Simulation summary

crystal	symmetry	case	observed	theory	remark	result
(Ba₀.₁₂₅Sr₀.₈₇₅)₂SiO₄	Pnma, No. 62	random mixed crystal	-	DFT-r2SCAN	The cell didn't keep the structure that is given, since the atoms of one kind of site moved 0.35 Å together, so its values are those of a distorted form	alloy formation energy relative to the end members 1.7 meV/atom; ΔH_mix/[x(1 − x)] 0.055 eV per shared site; crystal density 4.65 g/cc; excess volume relative to Vegard's law 0.9 %
zinc-blende GaP	F-43m	N on P's site next to interstitial H	-	DFT-HSE06	shallow levels aren't counted	most positive stable charge state 1 e; most negative thermodynamically stable charge state -1 e
tetragonal zinc gallium selenide (ZnGa₂Se₄)	P-42m, No. 111	Li_{Zn}	-	r2SCAN with HSE06 band edges	further charges may be stable	spectral width of the emission at room temperature (e⁻ capture, initial q = 0) 0.41 eV
orthorhombic YVO₃ (yttrium vanadium oxide)	Pnma, No. 62	neutral Vac_{Y}, Y-rich	-	r2SCAN+U	-	ΔEf 7.06 eV
3R beta-copper thiocyanate	-	(11-20) surface plane, top layer CuSCN, then CuSCN, from the bulk band edges	CuSCN (3-layer polytype, R3m): ionisation energy = 5.72 eV (film, nanostructure, synchrotron photoemission)	DFT-r2SCAN	-	E_vac − E_VBM 4.88 eV
monoclinic LuY₃O₆ (lutetium yttrium oxide)	C2, No. 5	V_{Y}, site 4c at 0.0 0.28 0.25	-	r2SCAN with HSE06 band edges	-	ZPL (e⁻ capture at q = -2) 3.67 eV; relaxation energy for electron capture in charge state -2 1.05 eV; mean phonon energy Eph for capture of an electron by the -2 charge state 49 meV; lower bound to the Huang-Rhys S factor for electron capture at a centre in charge state -2 21.6; classical electron capture barrier for charge state -2 1.63 eV; emission peak energy for radiative electron capture in charge state -2 2.62 eV
WZ indium(III) phosphide	-	-	InP (zincblende, F-43m): cohesive energy = 3.36 eV per atom, density = 4.8 g/cm³	r2SCAN+rVV10	-	hull distance 0.0 meV/atom; energy of cohesion 3.44 eV atom⁻¹; crystal density 4.75 g/cc
monoclinic Ba₂Cd(BO₃)₂	C2/m, No. 12	(001) surface plane, top layer Ba, then 2 O	-	DFT-r2SCAN	-	average surface stress (fxx + fyy)/2 (positive in tension) 0.2 N/m
monoclinic lutetium niobate (LuNbO₄)	P2/c, No. 13	Nb_{Lu}	-	DFT-HSE06	-	(+1/+2) thermodynamic transition level above the valence band edge 2.86 eV; (+1/+2) thermodynamic transition level below the conduction band edge 2.11 eV; (0/+1) thermodynamic transition level above the valence band edge 4.21 eV; (0/+1) thermodynamic transition level below the conduction band edge 0.76 eV
triclinic Ag₃SbF₁₂	P-1, No. 2	(110) surface plane, top layer F, then F and 2 F, from the bulk band edges	-	DFT-r2SCAN	-	E_vac − E_VBM 8.35 eV
orthorhombic ordered Mg₀.₇₅Hg₀.₂₅Se	Pmn2₁, No. 31	(110) surface plane, top layer MgSe, then MgSe and MgSe, from the bulk band edges	-	r2SCAN+rVV10	-	EA 4.09 eV
LiBeN	P21/c	interstitial H, in the growth that favours it most	-	r2SCAN with HSE06 band edges	-	formation energy with the Fermi level at midgap 1.34 eV